Re2 S1 Se1 Te2 in P3m1 (in the unit cell of W₂SSeTe₂) was studied in LAK, where its near-Fermi-level density of states (DOS, window half-width ≈ 0.2 eV) equals 0.553 states/eV per atom, its electron spin polarization in an energy window around EF equals 80.24 % and its highest spin moment of any atom equals 1.226 μB.
SbVSe4 in P-6m2 (+2% biaxial strain in the (0001) plane, other dimensions held) was studied in DFT (LDA), where its near-Fermi-level density of states (DOS, window half-width ≈ 0.2 eV) equals 0.501 states/eV per atom, its electron spin polarization in an energy window around EF equals -21.88 % and its highest spin moment of any atom equals 1.198 μB.
Within DFT-PBE, Ge1 Si1 V1 in F222 (+2.4% biaxial strain in (010), no Poisson relaxation) is found to have a near-Fermi-level density of states (DOS, window half-width ≈ 0.2 eV) of 0.707 states/eV per atom, an elastic strain energy of 19.79 meV atom⁻¹ and a ⟨σ∥⟩ (tension positive) of 8.851 GPa.
Within DFT-PBEsol, δ-titanium dihydride in Fm3̄m (+2.4% strain applied along the [111] axis) is found to have a near-Fermi-level density of states (DOS, window half-width ≈ 0.2 eV) of 0.498 states/eV per atom, a ⟨vF⟩ of 1.949 10⁵ m/s, an elastic strain energy of -0.690 meV atom⁻¹ and a uniaxial stress σ (positive in tension) of 0.046 GPa.
Measurements on unstrained FeAl (Pm-3m) find an ordered moment of 0 μB (for Fe). FeAl in Pm-3m (+2.4% biaxial strain in the (001) plane) was studied in DFT (LDA), where its near-Fermi-level density of states (DOS, window half-width ≈ 0.2 eV) equals 1.062 states/eV per atom, its ⟨vF⟩ equals 3.119 10⁵ m/s, its electron spin polarization in an energy window around EF equals -75.38 %, its highest spin moment of any atom equals 0.774 μB, its elastic strain energy equals 11.82 meV atom⁻¹ and its ⟨σ∥⟩ (tension positive) equals 6.433 GPa.
When NaFeF3 (Pnma) is measured, the ordered moment is 4.25 μB (for Fe, at 2 K, by neutron diffraction, on a powder). Within DFT-PBEsol, NaFeF₃ (sodium iron trifluoride) in Cmcm (magnetic ordering: ferromagnetic) is found to have a near-Fermi-level density of states (DOS, window half-width ≈ 0.2 eV) of 0.542 states/eV per atom, an electron spin polarization in an energy window around EF of -100 % and a highest spin moment of any atom of 3.396 μB.
Si4 Ti1 V1 Zr2 in Pmm2 was studied in vdW-DF-cx, where its near-Fermi-level density of states (DOS, window half-width ≈ 0.2 eV) equals 0.569 states/eV per atom.
Ge2 Pd1 Pt1 in P2₁/m (uniaxial strain ∥ [010]: +3%, transverse dimensions constant) was studied in DFT (LDA), where its near-Fermi-level density of states (DOS, window half-width ≈ 0.2 eV) equals 0.274 states/eV per atom.